First-principles data

Formula	Symmetry	Case	experiment	Method	Remark	Result
trigonal Sc6C	P-31m	-	-	MS2	-	density of electronic states g(E) within roughly 0.2 eV on either side of the Fermi level 1.546 states/eV per atom
Hf4Fe3Rh	Pmmm	-	-	DFT (PBEsol)	-	E_form -0.5 eV atom⁻¹
Ga3BP2Sb2	Cm	+4.5% shear strain between [100] and [010]	-	DFT (r2SCAN)	-	density of electronic states g(E) within roughly 0.2 eV on either side of the Fermi level 0.039 states/eV per atom; energy difference ΔE with respect to the unstrained lattice 7.457 meV/atom; tangential stress 2.384 GPa
tetragonal MgAg2SiTe4	I-42m	-1.5% strain along [110], no Poisson relaxation	-	DFT (PBEsol)	-	directional harmonic mean hole mass ⟨1/mh*⟩⁻¹ 0.206 m₀; energy difference ΔE with respect to the unstrained lattice 1.523 meV/atom; uniaxial normal stress (compression negative) -1.062 GPa
rhombohedral AgZnIn2	R-3m	(0001) biaxial strain, ε∥ = +2.4%, ε⊥ = 0	-	DFT (PBEsol)	doubtful	⟨vF⟩ 9.437 10⁵ m/s
Co3Ni2	P4/mmm	-	-	hybrid DFT (HSE06)	-	E_form -0.1 eV atom⁻¹
B1-MoN	Fm-3m	-	MoN (P63mc): volume = 10.01 Å³/atom (diffraction)	DFT (PBEsol)	-	atomic volume 10 Å³ per atom
tetragonal Co3Ni5	P4/mmm	-	-	DFT (PBEsol)	-	density ρ 9.408 g cm⁻³; mean nearest-neighbour distance 2.435 angstrom; lattice parameter a 2.436 angstrom; lattice parameter c 13.98 angstrom; mean bond length between the Ni site and its 12 nearest neighbours 2.451 angstrom
Sr5BiPO2	Cm	-	-	mBEEF	-	atomic volume 28 Å³ per atom
triclinic C3H5N9	P-1	(001) biaxial strain, ε = +1.5%	-	G0W0+BSE	-	electron–hole binding energy of the lowest direct excitonic state 1.671 eV; energy of the lowest optically active exciton 5.748 eV; refractive index at 589 nm including excitonic effects 1.638
orthorhombic SrAg3	Pnma	-	-	SOGGA	-	atomic volume 22 Å³ per atom
orthorhombic Hf2Ag	Cmmm	-	-	DFT (r2SCAN)	-	Debye temperature derived from elastic moduli 189.8 K
TiSn3Se8	-	2D sheet, uniaxial strain of +1.5% in the sheet plane, transverse to the shortest primitive vector, no Poisson relaxation	-	DFT (PBEsol)	-	calculated band-gap energy 0.0 eV
rhombohedral YRu2NiGa4	R-3m	-	-	SevenNet-l3i5 (machine-learned potential)	without LO-TO splitting	ω_max(Γ) 247 cm^-1
orthorhombic MoSnTe4	Cmc21	-	-	rev-vdW-DF2	-	density of electronic states g(E) within roughly 0.4 eV on either side of the Fermi level 0.560 states/eV per atom; spin polarization P close to the Fermi level 8.25 %; largest atomic spin magnetic moment 0.634 μ_B
tetragonal Cd5OTe4	I-4m2	-	-	DFT (r2SCAN)	-	Debye temperature derived from elastic moduli 160.2 K
monoclinic Cd4HgS4Te	Cm	(001) biaxial strain, ε = +1.6%	-	r2SCAN0	-	calculated minimum direct energy gap 1.916 eV
tetragonal Pd2CuIn	P4/mmm	-	-	r2SCAN+SOC	-	density of electronic states g(E) within roughly 0.2 eV on either side of the Fermi level 0.217 states/eV per atom
orthorhombic HfTiAu8Zn6	Cmmm	-1.2% [100] uniaxial strain	-	DFT (r2SCAN)	-	density of electronic states g(E) within roughly 0.4 eV on either side of the Fermi level 0.429 states/eV per atom; energy difference ΔE with respect to the unstrained lattice 0.369 meV/atom; uniaxial normal stress (compression negative) -0.254 GPa
orthorhombic C6H6N2O2	Pna21	-	volume = 9.22 Å³/atom (100 K, diffraction)	rVV10	-	atomic volume 9 Å³ per atom
monoclinic PbGe3SSe3	Cm	-2.25% [010] uniaxial strain	-	DFT (PBEsol)	-	atomic volume 23 Å³ per atom
FePt3	P4/mmm	-	FePt3 (phase not stated): ordered moment = 3.3 μB (for Fe)	hybrid DFT (HSE06)	-	density of electronic states g(E) within roughly 0.4 eV on either side of the Fermi level 0.480 states/eV per atom; largest atomic spin magnetic moment 3.887 μ_B
monoclinic C2H7ClN4O5	P21/c	-	-	rVV10	-	calculated minimum direct energy gap 4.844 eV
PbCd4Se5	Imm2	-	-	DFT (r2SCAN)	-	directional harmonic mean hole mass ⟨1/mh*⟩⁻¹ 2.279 m₀
CuAl2-type iron distannide	-	-	ordered moment = 1.64 μB (C16 (CuAl2 type), for Fe, 5 K)	DFT (r2SCAN)	-	density of electronic states g(E) within roughly 0.2 eV on either side of the Fermi level 0.428 states/eV per atom; spin polarization P close to the Fermi level -4.76 %; largest atomic spin magnetic moment 2.131 μ_B
hexagonal Ni2B3	P63/mmc	-	-	DFT (r2SCAN)	-	atomic volume 8 Å³ per atom
rhombohedral Pt2Ga5	R-3m	-	-	DFT (PBEsol)	-	density of electronic states g(E) within roughly 0.2 eV on either side of the Fermi level 0.340 states/eV per atom
trigonal Cd3ZnSeTe3	P3m1	-	-	DFT (r2SCAN)	-	atomic volume 32 Å³ per atom
tetragonal K4WO5	I4	(110) biaxial strain, ε = +2%	-	DFT-LDA	-	calculated band-gap energy 2.9 eV
hexagonal LiICl2	P63/mmc	-	-	vdW-DF-cx	-	directional harmonic mean hole mass ⟨1/mh*⟩⁻¹ 0.872 m₀
Na2SiSe3	Cmc21	+0.5% biaxial strain in the (001) plane	-	hybrid DFT (HSE06)	-	average electron effective mass 0.30 m₀
Co2Pd3Ni4	C2/m	-	-	PET-OMat-S (machine-learned potential)	without LO-TO splitting	ω_max(Γ) 248 cm^-1